First-principles data

r2SCAN gives hexagonal VNiGe (vanadium nickel germanide) in P-6m2, hexagonal (remark: doubtful: two programs disagree under PBEsol) an imaginary part of the refractive index at 589 nm of 2.512.
HISS gives orthorhombic Ni3Sb2 (nickel antimonide) in Ibam, orthorhombic (+2% biaxial strain in the (001) plane) an atomic volume of 15.6 Å³ per atom.
r2SCAN gives orthorhombic NaAuO2 (sodium gold oxide) in Cmcm, orthorhombic (+3% uniaxial strain along [010], other dimensions held) an electron band mass of 0.76 mₑ.
PBEsol predicts that NaLi3ZrSe2S2 in Cmm2 has a modulus of rigidity (Hill average) of 7.81 GPa, a VRH-averaged elastic modulus E of 20.88 GPa, an optical transition energy (median) of 5.620 eV, a Hill-averaged Poisson ratio of 0.337 and a polycrystalline longitudinal sound velocity of 3.514 km s⁻¹.
WC gives tetragonal Fe2VCSn in P4/mmm, tetragonal (remark: not the ground state) a net magnetic moment μ of 0.77 μB per atom.
In the lab, unstrained Sr3SiO (Pnma) shows a band gap of 0.84 eV (powder, diffuse reflectance). PBEsol predicts that Sr3SiO in Imma (+1% biaxial strain in the (100) plane) (remark: doubtful: the gap is so narrow that the bands may be crossed or inverted) has a calculated lowest direct band-gap energy E_dir of 0.080 eV.
r2SCAN gives orthorhombic Ag2GaSbSe4 in Cmme, orthorhombic an atomic volume of 22.1 Å³ per atom.
PET-OMat-S (machine-learned potential) predicts that Rh2Co8Ni in C2/m has a lowest q = 0 optical phonon frequency ν_opt (minus sign if imaginary) of 124.8 cm⁻¹.
HSE06 predicts that tetragonal BaPbAl4S8 (barium lead aluminum sulfide) in P422, tetragonal (-1.5% biaxial strain in the (100) plane) has a calculated VBM–CBM gap of 4.03 eV.
GW (G0W0 from r2SCAN) gives triclinic AlAsSSe3 in P1, triclinic (-0.8% uniaxial strain along [010]) a calculated lowest direct band-gap energy E_dir of 2.651 eV.
As measured, Fe (Fm-3m) has a volume of 11.89 Å³/atom (diffraction). PBEsol gives fcc Fe in Fm-3m, cubic an atomic volume of 9.9 Å³ per atom.
r2SCAN gives CsLiCdSe2 in P2/c an atomic volume of 29.0 Å³ per atom.